rev-vdW-DF2 predicts that Ge4Se3Te (Pm) has a calculated smallest direct gap of 0.602 eV.
GGA-PBE gives HfZrSe4 (hafnium zirconium selenide) (R-3m) (ε_biax = -1.5% in the (0001) plane) a mean density of states in a window of roughly ±0.2 eV centred on EF of 0.370 states/eV per atom.
r²SCAN predicts that rock-salt CsCl (Fm-3m) has a unit-cell edge length a of 7.005 Å, a density ρ of 3.253 g/cc and an average nearest-neighbor distance of 3.502 Å. Experimentally, it has a = 7.11 Å (β (rock salt), above 730 K) and a density of 3.23 g/cm³ (halite type, high-temperature phase).
GGA-PBEsol gives GaBi3Al4O12 (gallium bismuth aluminum oxide) (R3) an average electron effective mass of 0.61 m_0.
PET-MAD-S 1.6+D3(BJ) (machine-learned potential) predicts that SnF4 (I4/mmm) (at 2 GPa) has a volume per atom of 12.4 Å3/atom. In the lab, SnF4 (I4/mmm) at ambient pressure shows a volume of 13.01 Å³/atom (diffraction).
LAK gives Al1 As1 In1 N1 (Pmm2) (ε_biax = +1.5% in the (001) plane) a mean magnitude of the group velocity on the Fermi surface of 7.646 10⁵ m/s.
MACE-MPA-0+D3(BJ) (machine-learned potential) predicts that Li7Au2N3 (lithium gold nitride) (R-3m) has an enthalpy of formation of -0.42 eV per atom.
vdW-DF-cx predicts that Pt2 S1 Se3 (Pm) (remark: doubtful) has a mean density of states in a window of roughly ±0.4 eV centred on EF of 0.209 states/eV per atom.